Calculations on tetragonal RhCaSi(100) surface [No. 129] (8.2 Å thin film) with HISS yield a theoretical band gap of 0.0 eV.
Calculations on orthorhombic RhMg2(110) surface [No. 63] (12.4 Å thin film) with PET-OMAD-S (machine-learned potential) yield a surface energy of 1.4 J/m2.
Calculations on the (100) surface of BaWFeP2 [I-4m2] (5.8 Å film) with DFT (r2SCAN) (remark: doubtful) yield a surface energy of 1.5 J/m2.
Calculations on rhombohedral Pt3Ba(10-10) surface [No. 166] (5.2 Å thin film) with DFT (PBEsol) yield a density of states within about 0.2 eV of the Fermi level of 0.830 states/eV per atom.
Calculations on neutral Si_Bi in a sheet of SiBiTe3 (simulation box of 30 atoms) with HISS (remark: doubtful) yield a net spin moment of the cell of 1 μB.
Calculations on ZrTiTa3Si4 [P21] with hybrid DFT (HSE06) yield a density of states within about 0.4 eV of the Fermi level of 0.298 states/eV per atom and an energy of mixing from Ti2Ta3Si4 and Zr2Ta3Si4 in the P21/c structure of 5.352 meV/atom.
With hybrid DFT (HSE06), we obtain for orthorhombic W3TiN4(100) surface [No. 44] (4.3 Å thin film) a density of states within about 0.2 eV of the Fermi level of 0.547 states/eV per atom.
Calculations on tetragonal ZnMoZrHf [No. 99] with DFT (PBEsol) yield an elastic constant C13 of 96.31 GPa, an elastic constant C33 of 164.2 GPa, an elastic constant C44 of 37.90 GPa, a Poisson's ratio (Hill average) of 0.347, a longitudinal speed of sound in a polycrystal of 4.380 km/s and a transverse speed of sound in a polycrystal of 2.118 km/s.
With HISS, we obtain for hexagonal Pd7Pt2(10-10) surface [No. 189] (6.6 Å thin film) a density of states within about 0.2 eV of the Fermi level of 0.947 states/eV per atom.
With DFT (r2SCAN), we obtain for Te_Sb (site 2 of 3) in rhombohedral Ga3In4Sb7 [No. 146] (1 out of 14) (remark: doubtful) a substitution energy of 0.0 eV.
Calculations on tetragonal CoMg2H5 with B3LYP yield a theoretical widest gap near the Fermi level of 1.750 eV and a theoretical gap between filled and empty levels of 1.750 eV. Experimentally, it has a band gap of 2.0 eV (empty Mg p-states to valence band edge, X-ray absorption and emission).
Calculations on tetragonal BaO2 with DFT (r2SCAN) yield a volume of 17 Å³/atom. As measured, BaO2 (I4/mmm) has a volume of 16.52 Å³/atom (diffraction).
Calculations on Sb substituting for Mg in MgCN2 [P63/mmc] (1 in 18) with hybrid DFT (HSE06) yield a theoretical widest gap near the Fermi level of 2.337 eV, a theoretical gap between filled and empty levels of 1.436 eV, a net spin moment of the cell of 1 μB and a largest spin moment on one atom of 0.314 μB.
Calculations on neutral V_Ge in monoclinic SnGeSe3 [No. 14] (40-atom cell, μ_i = μ_i(pure element)) with SevenNet-0 (machine-learned potential) (remark: doubtful: it includes the strain energy of another functional's geometry) yield a formation energy of 1.7 eV.
With DFT (r2SCAN), we obtain for neutral V_Ca in tetragonal Ga6CoCa [No. 123] (simulation box of 32 atoms) a mean outward shift of the defect site's first shell of neighbours of -0.037 Å and a largest shift of a host atom of 0.170 Å.
With r2SCAN+SOC, we obtain for tetragonal Pd8Mg [No. 139] a density of states within about 0.2 eV of the Fermi level of 1.161 states/eV per atom.